Calculated properties

| Formula | Symmetry | Case | Functional | Remark | Result | observed |
|---|---|---|---|---|---|---|
| In₂CO | R3̄m | - | BEEF-vdW | - | density of states within about 0.2 eV of the Fermi energy 0.158 states/eV per atom | - |
| Zr₂Ni₂Sn | Cmmm | (010) in-plane biaxial strain of -0.75% | r²SCAN+SOC | - | density of states within about 0.2 eV of the Fermi energy 0.561 states/eV per atom; E_strained − E_unstrained 1.492 meV atom⁻¹; average in-plane normal stress (+ tensile, − compressive) -1.824 GPa | - |
| CaHOBr | P6₃mc | - | MS2 | doubtful: it includes the strain energy of another functional's geometry | enthalpy of formation -2.10 eV atom⁻¹ | - |
| LaTi₂SnC | P4/mmm | - | PET-OMat-S (machine-learned potential) | - | mean atomic volume 20.0 A^3/atom | - |
| LaBi₂O₄Br | P4/mmm | uniaxial strain ε = +1.6% along [100] | vdW-DF3-opt1 | - | mean atomic volume 18.3 A^3/atom | - |
| Sc₃Ir₂In₃ | P6̄2m | - | HSE06 | doubtful: it includes the strain energy of another functional's geometry | enthalpy of formation -0.78 eV atom⁻¹ | - |
| ScHfCu4 | P4/mmm | on the lattice of ScHfAu4 | PBEsol | doubtful | unscreened plasma frequency along c 2.200 eV; ρλ figure of merit for c-axis transport 56.70 10⁻¹⁶ Ω m² | - |
| MgCd₃As₈ | C222 | - | optB88-vdW | doubtful: it includes the strain energy of another functional's geometry | enthalpy of formation -0.12 eV atom⁻¹ | - |
| VCr2Co6Al3 | Immm | - | r2SCAN | - | total magnetic moment per atom 0.67 μ_B/atom | - |
| CaZn₃SeTe₃ | R3m | +1.6% biaxial (0001) strain at constant perpendicular cell length | r²SCAN+D3(BJ)-ATM | - | average ε_∞ 6.567; long-wavelength index of refraction (isotropic average) 2.563 | - |
| TiBr₂Cl | P1 | - | HSE06+D3(BJ) | - | largest local spin magnetic moment μ_spin 0.906 Bohr magnetons | - |
| Nb₄SiC₂Sb | P6̄m2 | - | SevenNet-l3i5 (machine-learned potential) | - | enthalpy of formation -0.51 eV atom⁻¹ | - |
| Ca₂SiSe₅ | Cm | - | HISS | - | mean atomic volume 26.5 A^3/atom | - |
| PbGe₄C | P3m1 | in the SnGe₄C lattice | HSEsol | - | calculated band gap 0.00 eV | - |
| HfTiAl₆ | P4/mmm | - | MACE-MPA-0 (machine-learned potential) | - | mean atomic volume 16.2 A^3/atom | - |
| Pt₃In₄ | Cmmm | - | PET-OMAD-S (machine-learned potential) | without LO-TO splitting | highest phonon wavenumber at q = 0 (without LO–TO splitting) 185 1/cm | - |
| Sc2Co2Al | Immm | - | MACE-MPA-0 (machine-learned potential) | - | bulk elastic modulus 105 GPa | - |
| Ni4Ag4Ge | I4/mmm | - | BLYP | - | density of states within about 0.2 eV of the Fermi energy 0.917 states/eV per atom; spin polarization P close to the Fermi level -36.77 %; largest local spin magnetic moment μ_spin 0.219 Bohr magnetons | - |
| In₃AlN₄ | R3m | - | evGW0@r²SCAN | - | calculated band gap 0.75 eV | - |
| sodium bismuth fluoride (NaBiF₄) | I4₁/amd | - | HSE06 | - | bulk elastic modulus 63 GPa | - |
| MgO | Fm-3m | +1.5% shear strain between [001] and [110] | r2SCAN | - | E_strained − E_unstrained 1.022 meV atom⁻¹; shear stress 2.350 GPa | - |
| ThTlInF₆ | P6̄ | (0001) in-plane biaxial strain of +3% | r2SCAN | - | E_strained − E_unstrained 8.835 meV atom⁻¹; average in-plane normal stress (+ tensile, − compressive) 2.580 GPa | - |
| CsInTe₂ | I4̄m2 | - | PBEsol | - | mean atomic volume 38.8 A^3/atom | CsInTe2 (C2/c): volume = 42.56 Å³/atom (293 K, diffraction) |
| NiPdAg₂O₄ | P2/m | - | PBEsol | - | frequency of the lowest Γ-point optical mode (negative values denote imaginary frequencies) 36.10 1/cm | - |